{"formula": "H4SnNI3", "sg": "R3", "xc": "MACE-MPA-0 (machine-learned potential)", "enthalpy of formation [eV/atom]": -0.61}
{"formula": "Hf₄AuGeC₂", "sg": "P6̄m2", "xc": "hybrid DFT (HSE06)", "enthalpy of formation [eV/atom]": -0.84}
{"formula": "Sc₅Ga₃", "sg": "P6₃/mcm", "xc": "DFT (PBEsol)", "enthalpy of formation [eV/atom]": -0.54, "lab value": "formation enthalpy -475.2 kJ/mol (powder, 298 K, direct synthesis calorimetry)"}
{"formula": "AgZnAs", "sg": "P6₃mc", "xc": "hybrid DFT (HSE06)", "remark": "doubtful: it includes the strain energy of another functional's geometry", "enthalpy of formation [eV/atom]": -0.05}
{"formula": "Ag₂CuIn", "sg": "P3m1", "xc": "WC", "enthalpy of formation [eV/atom]": 0.13}
{"formula": "V2CrB6", "sg": "P6/mmm", "xc": "DFT (PBEsol)", "enthalpy of formation [eV/atom]": -0.66}
{"formula": "BaPdBi₂", "sg": "Cmcm", "xc": "WC", "remark": "doubtful: it includes the strain energy of another functional's geometry", "enthalpy of formation [eV/atom]": -0.70}
{"formula": "Ba₂AuN", "sg": "R3̄m", "xc": "MS-B86bl", "enthalpy of formation [eV/atom]": -0.49}